monoclinic Sn8Mg8Sb15O (C2, monoclinic)
functional: HSEsol
E_f: -0.23 eV per atom

TaSi (Cmcm)
functional: r2SCAN
E_f: -0.43 eV per atom

monoclinic Al2Ga4O9 (C2/m, monoclinic)
functional: r2SCAN
E_f: -2.48 eV per atom

grattarolaite (Fe3O7P)
functional: r2SCAN
E_f: -1.92 eV per atom

tetragonal Al15ScMg8Ge8N32 (I-4, tetragonal)
functional: r2SCANh
E_f: -1.16 eV per atom

NbRh3 (Pm-3m)
functional: r2SCAN
E_f: -0.57 eV per atom

triclinic Mn2Li6O7 (P-1, triclinic)
functional: r2SCAN
E_f: -2.17 eV per atom

AuCu3-type Pt3Tm
functional: r2SCAN
E_f: -1.17 eV per atom
observed: formation enthalpy = -364 kJ/mol (give or take 0.022, by direct synthesis calorimetry)

PbIn7Ga24N32 (P-43m)
functional: r2SCANh
E_f: -0.43 eV per atom

Sc2Ni5B4 (C2/m)
functional: r2SCAN
E_f: -0.48 eV per atom

trigonal Zr2HfLi6N6 (P-31m, trigonal)
functional: r2SCAN
E_f: -1.33 eV per atom

cubic potassium hexabromohafnate (K2HfBr6) (Fm-3m, cubic)
functional: r2SCAN+rVV10
E_f: -1.81 eV per atom

Lu2MgSe4 (Fd-3m)
functional: r2SCAN+rVV10
E_f: -1.92 eV per atom

Ta2N3 (Ia-3)
functional: r2SCAN
E_f: -1.17 eV per atom

triclinic PbBe16Si15As16P16 (P1, triclinic)
functional: r2SCANh
E_f: -0.36 eV per atom

NaLi15Ta16O48 (P-1)
functional: r2SCANh
E_f: -2.85 eV per atom

Pd5AlTe (P4/mmm)
functional: r2SCAN
E_f: -0.51 eV per atom

cubic Sc2CdSe4 (Fd-3m, cubic)
functional: HSE06
E_f: -1.61 eV per atom

Bi3SbS6 (P21/m)
functional: r2SCAN+rVV10
E_f: -0.39 eV per atom

L21 AlTiFe2
functional: r2SCAN
E_f: -0.26 eV per atom

orthorhombic Ga3Co13 (Amm2, orthorhombic)
functional: r2SCAN
E_f: -0.02 eV per atom

hexagonal NiCo4Ho (P-6m2, hexagonal)
functional: r2SCAN
E_f: -0.13 eV per atom

MnZn2Ga (P4/mmm)
functional: r2SCAN
E_f: -0.13 eV per atom

orthorhombic AuY2Se (Cmcm, orthorhombic)
functional: r2SCAN
E_f: -1.50 eV per atom